First-principles data

crystal & symmetry & theory & remark & result & observed \\
\hline
HfTa3Ni3Al5 & Cm, no. 8 & DFT-r2SCAN & the magnetic order is undecided & site magnetic moment (max.) 0.43 Bohr magnetons; net magnetization 0.13 T; magnitude of the spin polarisation of the Fermi-level density of states 12 %; energetic preference for ferromagnetism over the lowest-lying alternative ordering 2 meV per magnetic atom & - \\
BaAcFe2O5 & P4/mmm, no. 123 & DFT-r2SCAN & - & site magnetic moment (max.) 3.56 Bohr magnetons; net magnetization 0.00 T; energetic preference for ferromagnetism over the lowest-lying alternative ordering -184 meV per magnetic atom & - \\
Na2FeAlO4 & P41, no. 76 & r2SCAN+U & - & site magnetic moment (max.) 3.73 Bohr magnetons; net magnetization 0.00 T; energetic preference for ferromagnetism over the lowest-lying alternative ordering -158 meV per magnetic atom & - \\
WC-type TaC & P-6m2 & DFT-r2SCAN & the magnetic order is undecided & site magnetic moment (max.) 0.23 Bohr magnetons; net magnetization 0.00 T; magnitude of the spin polarisation of the Fermi-level density of states 0.00 %; energetic preference for ferromagnetism over the lowest-lying alternative ordering -1.6 meV per magnetic atom & - \\
PaTe & Pm-3m & r2SCAN+rVV10 & the magnetic order is undecided & site magnetic moment (max.) 1.26 Bohr magnetons; net magnetization 0.34 T; magnitude of the spin polarisation of the Fermi-level density of states 8 %; energetic preference for ferromagnetism over the lowest-lying alternative ordering 2 meV per magnetic atom & - \\
MgV3O4 & I4/mmm & DFT-r2SCAN & - & site magnetic moment (max.) 2.11 Bohr magnetons; net magnetization 0.00 T; energetic preference for ferromagnetism over the lowest-lying alternative ordering -357 meV per magnetic atom & - \\
CrB2 & R-3m, no. 166 & DFT-r2SCAN & the magnetic order is undecided & site magnetic moment (max.) 0.27 Bohr magnetons; net magnetization 0.00 T; magnitude of the spin polarisation of the Fermi-level density of states 0.00 %; energetic preference for ferromagnetism over the lowest-lying alternative ordering -1 meV per magnetic atom & CrB2 (P6/mmm): ordered moment = 0.5 μB (for Cr, in a cycloidal order, by neutron scattering, on a very thin sample) \\
Bi3Re2O9 & C2/m & DFT-r2SCAN & - & site magnetic moment (max.) 0.94 Bohr magnetons; net magnetization 0.00 T; magnitude of the spin polarisation of the Fermi-level density of states 0.00 % & - \\
D022 Ni3Al & - & DFT-r2SCAN & the magnetic order is undecided & site magnetic moment (max.) 0.40 Bohr magnetons; net magnetization 0.21 T; magnitude of the spin polarisation of the Fermi-level density of states 71 %; energetic preference for ferromagnetism over the lowest-lying alternative ordering 3 meV per magnetic atom & Ni3Al (Pm-3m): saturation moment per atom = 0.0563 μB (magnetization measurement); Ni3Al (cubic Cu3Au type (L1_2), Pm-3m): ordered moment = 0.075 μB (for Ni, magnetisation) \\
TiTa3Fe4Sb4 & P-43m, no. 215 & DFT-r2SCAN & - & site magnetic moment (max.) 0.69 Bohr magnetons; net magnetization 0.00 T; magnitude of the spin polarisation of the Fermi-level density of states 0.00 % & - \\
YSc2Te3 & P63/mmc, no. 194 & r2SCAN+rVV10 & - & site magnetic moment (max.) 0.43 Bohr magnetons; net magnetization 0.14 T; magnitude of the spin polarisation of the Fermi-level density of states 18 %; energetic preference for ferromagnetism over the lowest-lying alternative ordering 6 meV per magnetic atom & - \\
tetragonal spinel MgTi2O4 & - & DFT-r2SCAN & - & site magnetic moment (max.) 0.65 Bohr magnetons; net magnetization 0.00 T; energetic preference for ferromagnetism over the lowest-lying alternative ordering -12 meV per magnetic atom & - \\
Sc3MgO & P63/mmc, no. 194 & DFT-r2SCAN & the magnetic order is undecided & site magnetic moment (max.) 0.11 Bohr magnetons; net magnetization 0.01 T; magnitude of the spin polarisation of the Fermi-level density of states 18 % & - \\
ZnCr4Se3S & P-31m, no. 162 & DFT-r2SCAN & the magnetic order is undecided & site magnetic moment (max.) 3.67 Bohr magnetons; net magnetization 0.00 T; magnitude of the spin polarisation of the Fermi-level density of states 0.00 % & - \\
TiTaVB6 & P-6m2, no. 187 & DFT-r2SCAN & - & site magnetic moment (max.) 0.69 Bohr magnetons; net magnetization 0.00 T; magnitude of the spin polarisation of the Fermi-level density of states 0.00 %; energetic preference for ferromagnetism over the lowest-lying alternative ordering -10 meV per magnetic atom & - \\
Fe6P2H & Fm-3m, no. 225 & DFT-r2SCAN & - & site magnetic moment (max.) 2.59 Bohr magnetons; net magnetization 2.04 T; magnitude of the spin polarisation of the Fermi-level density of states 39 %; energetic preference for ferromagnetism over the lowest-lying alternative ordering 64 meV per magnetic atom & - \\
Mn2Fe3Si & P4/nmm, no. 129 & DFT-r2SCAN & - & site magnetic moment (max.) 3.21 Bohr magnetons; net magnetization 1.09 T; magnitude of the spin polarisation of the Fermi-level density of states 0.00 % & - \\
Sc4VCr7B8C4 & Amm2, no. 38 & DFT-r2SCAN & the magnetic order is undecided & site magnetic moment (max.) 0.87 Bohr magnetons; net magnetization 0.02 T; magnitude of the spin polarisation of the Fermi-level density of states 6 %; energetic preference for ferromagnetism over the lowest-lying alternative ordering -3 meV per magnetic atom & - \\
Th2Hf2Cu2O & I4/mmm, no. 139 & DFT-r2SCAN & the magnetic order is undecided & site magnetic moment (max.) 0.12 Bohr magnetons; net magnetization 0.09 T; magnitude of the spin polarisation of the Fermi-level density of states 10 % & - \\
HfTi3Fe4Sb4 & I-42m, no. 121 & DFT-r2SCAN & - & site magnetic moment (max.) 1.94 Bohr magnetons; net magnetization 0.21 T; magnitude of the spin polarisation of the Fermi-level density of states 93 % & - \\
Co2BeSi & Fm-3m, no. 225 & DFT-r2SCAN & - & site magnetic moment (max.) 0.39 Bohr magnetons; net magnetization 0.00 T; magnitude of the spin polarisation of the Fermi-level density of states 0.00 %; energetic preference for ferromagnetism over the lowest-lying alternative ordering -11 meV per magnetic atom & - \\
MnFeCoPt & F-43m & DFT-r2SCAN & - & site magnetic moment (max.) 3.83 Bohr magnetons; net magnetization 2.10 T; magnitude of the spin polarisation of the Fermi-level density of states 41 %; energetic preference for ferromagnetism over the lowest-lying alternative ordering 157 meV per magnetic atom & - \\
MnV3N4 & Pm-3m, no. 221 & DFT-r2SCAN & the magnetic order is undecided & site magnetic moment (max.) 3.11 Bohr magnetons; net magnetization 0.00 T; magnitude of the spin polarisation of the Fermi-level density of states 0.00 %; energetic preference for ferromagnetism over the lowest-lying alternative ordering -94 meV per magnetic atom & - \\
SrSc6Bi3 & P4mm, no. 99 & DFT-r2SCAN & the magnetic order is undecided & site magnetic moment (max.) 0.59 Bohr magnetons; net magnetization 0.00 T; magnitude of the spin polarisation of the Fermi-level density of states 0.00 %; energetic preference for ferromagnetism over the lowest-lying alternative ordering -4 meV per magnetic atom & - \\